Q: What does GGA-PBEsol give for Sr2Mn4GaSi3 (Amm2)?
A: The formation enthalpy is -0.26 eV per atom.

Task: estimate the r²SCAN result for dinickel orthosilicate spinel ((001) plane strained biaxially by +3%).
Answer: average volume per atom 9.6 Å³/atom
Experiment gives unstrained Ni2SiO4 (Fd-3m) a volume of 9.30 Å³/atom (293 K, diffraction).

Task: estimate the PBEsol+SOC result for Bi2FeAlO6 (P4/mmm).
Answer: electronic DOS in a window of about ±0.2 eV centered on the Fermi energy 0.442 states/eV per atom, highest spin moment of any atom 1.368 μB and largest orbital moment magnitude on any atom 0.039 μB

Q: What does r2SCAN+D4 give for carbonyl sulphide (COS) (R3m)?
A: The computed minimum direct band gap is 5.217 eV.

Task: estimate the r²SCAN result for chromium(III) nitride (CrN) (I4/mmm) (under uniaxial strain of -3% in the [100] direction).
Answer: net magnetization 0.00 μB/atom

Task: estimate the rVV10 result for TaNb2WTe8 (Imm2).
Answer: electronic DOS in a window of about ±0.4 eV centered on the Fermi energy 0.676 states/eV per atom

Q: What does GW (G0W0 from r2SCAN) give for Ba2HgAs2 (Cmc21)?
A: The computed bandgap energy is 0.56 eV.

Q: What does r²SCAN give for Sc4AsSb2Bi (P2/m) (P = 1 GPa)?
A: The average volume per atom is 24.3 Å³/atom.

Task: estimate the r2SCAN+D3(BJ) result for HfZrTi2V2Ru2 (P-4m2).
Answer: net magnetization 0.00 μB/atom

Task: estimate the PET-OMat-S (machine-learned potential) result for TaPtGe (Pnma).
Answer: formation enthalpy -0.42 eV per atom

Q: What does GGA-PBEsol give for AuAg4CuSn4 (Pm) ((001) plane strained biaxially by -1%)?
A: The maximum first-shell bond length around gold is 3.088 Å and the εzz (z normal to the (001) plane) is 1.637 %.

Q: What does PET-MAD-S 1.6 (machine-learned potential) give for Rb2MgPo2 (Ibam)?
A: The G_VRH is 8.10 GPa, the VRH-averaged elastic modulus E is 20.69 GPa, the Poisson's ratio (Hill) is 0.278, the speed of sound (longitudinal, polycrystalline) is 2.366 km s⁻¹, the transverse acoustic velocity vT in polycrystalline form is 1.313 km s⁻¹ and the θD from the mean sound velocity is 123.9 K.

Task: estimate the EAM (force field) result for Ag3Al5 (Cm) (-1% biaxial strain in the (001) plane).
Answer: strain energy Es 1.522 meV per atom and average in-plane normal stress (+ tensile, − compressive) -1.502 GPa

Task: estimate the GGA-PBEsol result for HfAlGe (Cmcm) ((001) plane strained biaxially by +1.5%).
Answer: average volume per atom 17.8 Å³/atom

Task: estimate the GGA-PBEsol result for In2ScB2N5 (Cm).
Answer: me* 0.33 m0

Task: estimate the r²SCAN result for bismuth iridate (Bi2Ir2O7) (Fd-3m) (under uniaxial strain of -0.8% in the [111] direction).
Answer: electronic DOS in a window of about ±0.4 eV centered on the Fermi energy 0.333 states/eV per atom, strain energy Es 0.634 meV per atom and applied uniaxial stress (σ > 0 for tension) -1.884 GPa

Task: estimate the GGA-PBEsol result for Nb4W5 (I4/mmm).
Answer: electronic DOS in a window of about ±0.2 eV centered on the Fermi energy 0.563 states/eV per atom

Q: What does r²SCAN give for CoPt4Ge3 (I4/mmm)?
A: The net magnetization is 0.00 μB/atom.

Task: estimate the EAM (force field) result for PdCoCu4 (Pmmm).
Answer: bulk modulus K 131 GPa

Task: estimate the r²SCAN result for Sc5Co4Pb (P4/mmm).
Answer: electronic DOS in a window of about ±0.2 eV centered on the Fermi energy 0.405 states/eV per atom, spin polarization near the Fermi level 20.70 % and highest spin moment of any atom 1.236 μB

Q: What does r²SCAN give for Cs4Se2TeS3 (Cc) (P1 order with 62% unlike pairs) (remark: doubtful: a label or description may not fit the structure that was computed)?
A: The E_rel (reference: P1 ordering, 75% unlike pairs) is -3.986 meV per atom.

Q: What does r²SCAN give for Sr2AuSn (Amm2)?
A: The bulk modulus K is 37 GPa.

Q: What does PET-MAD-S 1.6 (machine-learned potential) give for W3Ru3AgAl (Pmm2)?
A: The formation enthalpy is 0.30 eV per atom.

Task: estimate the MACE-MPA-0 (machine-learned potential) result for Nb8Ni3Pd (C2/m) (remark: without LO-TO splitting).
Answer: top zone-centre optical mode 213 cm-1